DFT results

Q: What does r2SCAN give for Sc$_3$TiSn$_2$C$_2$ in No. 156?
A: The volume is 17 Å³ per atom.

Q: What does r2SCAN+rVV10 give for C13H18BF4NO2 in P21?
A: The volume is 9 Å³ per atom.

Task: estimate the r2SCAN+U result for NiAu$_2$GaO$_4$ in No. 164.
Answer: volume 12 Å³ per atom

Task: estimate the r2SCAN result for Sc$_{12}$Fe$_6$Bi in No. 204.
Answer: volume 20 Å³ per atom

Q: What does r2SCAN give for Ba6O5Se in C2/m?
A: The volume is 24 Å³ per atom.

Task: estimate the r2SCAN result for CaFeRh in No. 74.
Answer: volume 17 Å³ per atom

Task: estimate the r2SCAN result for Sr$_2$YCu$_4$O$_8$ in No. 65.
Answer: volume 13 Å³ per atom

Task: estimate the r2SCAN+rVV10 result for RbNa$_2$CuS$_2$ in No. 139.
Answer: volume 26 Å³ per atom

Q: What does r2SCAN+U give for CsCr(SO4)2 in P-3?
A: The volume is 15 Å³ per atom.

Task: estimate the r2SCAN result for Ba$_2$CuAu$_3$Ge$_4$ in No. 115.
Answer: volume 22 Å³ per atom

Q: What does r2SCAN give for Co$_3$NiPt$_4$ in No. 139?
A: The volume is 13 Å³ per atom.

Task: estimate the r2SCAN result for LaCe$_3$N$_4$ in No. 65.
Answer: volume 17 Å³ per atom

Q: What does r2SCAN give for TaNb$_4$Rh$_5$ in No. 123?
A: The volume is 16 Å³ per atom.

Task: estimate the r2SCAN+rVV10 result for BaCe$_2$Si$_2$S$_8$ in No. 9.
Answer: volume 25 Å³ per atom

Q: What does r2SCAN give for FeGeAsO in No. 26?
A: The volume is 18 Å³ per atom.

Task: estimate the r2SCAN result for Ra3P6O6N8 in P-3.
Answer: volume 14 Å³ per atom

Task: estimate the r2SCAN+rVV10 result for Li2Pb3USe6 (lithium lead uranium selenide) in C2/m.
Answer: volume 26 Å³ per atom

Q: What does r2SCAN give for SrCa2Cu2Si2 in R-3m?
A: The volume is 23 Å³ per atom.

Task: estimate the r2SCAN result for Gd$_3$Rh$_2$Cd$_3$ in No. 189.
Answer: volume 23 Å³ per atom

Task: estimate the r2SCAN result for Y$_6$As$_3$PSe$_2$ in No. 12.
Answer: volume 24 Å³ per atom

Task: estimate the r2SCAN+rVV10 result for C$_4$H$_6$N$_8$O$_8$ in No. 4.
Answer: volume 9 Å³ per atom
Experimentally, it has a volume of 10.09 Å³/atom (294 K, diffraction).

Task: estimate the r2SCAN result for Rh$_4$Pt$_3$Zn in No. 12.
Answer: volume 14 Å³ per atom

Task: estimate the r2SCAN+U result for SrLaTiO$_4$ in No. 39.
Answer: volume 14 Å³ per atom

Q: What does r2SCAN give for YCu9In2 in R-3m?
A: The volume is 14 Å³ per atom.